Computed values

r²SCAN gives D019 Ti3Sn [P63/mmc] an a-axis length of 5.891 Å and a c lattice constant of 4.746 Å. Experimentally, Ti3Sn (P63/mmc) has a = 5.916, c = 4.764 Å (hexagonal D0_19, literature value).
HSE gives Ca8Ta8SO27 [Pmm2] an a-axis length of 7.360 Å, a lattice parameter b of 7.590 Å and a c lattice constant of 10.43 Å.
r²SCAN gives Cl substituting for S in AgCu2GaS4 [I-42m] (1 in 16) an a-axis length of 5.473 Å, a c lattice constant of 10.41 Å, an average bond length at the dopant site (4 nearest neighbors) of 2.609 Å and a change in cell volume per atom of 1.336 %.
r²SCAN gives Ta5Cu [P-1] an a-axis length of 3.404 Å, a lattice parameter b of 5.394 Å, a c lattice constant of 6.186 Å, a density ρ of 15.67 g cm⁻³, a mean NN distance of 2.781 Å and an average distance from Cu to its 14 nearest neighbors of 2.988 Å.
r²SCAN predicts that Ti3InN [Cmmm] has an a-axis length of 8.446 Å, a lattice parameter b of 11.71 Å and a c lattice constant of 3.089 Å.
r²SCAN gives perovskite SrIrO3 [Pnma] an a-axis length of 5.608 Å, a lattice parameter b of 7.866 Å, a c lattice constant of 5.567 Å, a density ρ of 8.868 g cm⁻³, a mean NN distance of 2.099 Å and a smallest interatomic separation of 2.013 Å. In the lab, SrIrO3 (Pnma) shows a = 5.57 Å (on the paper's own axes).
r²SCAN gives HgS [P42/mnm] an a-axis length of 7.199 Å and a c lattice constant of 4.220 Å.
r²SCAN gives Fe substituting for Ir in MgScIrNi [F-43m] (1 in 8) an a-axis length of 6.229 Å, an average bond length at the dopant site (8 nearest neighbors) of 2.665 Å and a change in cell volume per atom of -0.680 %.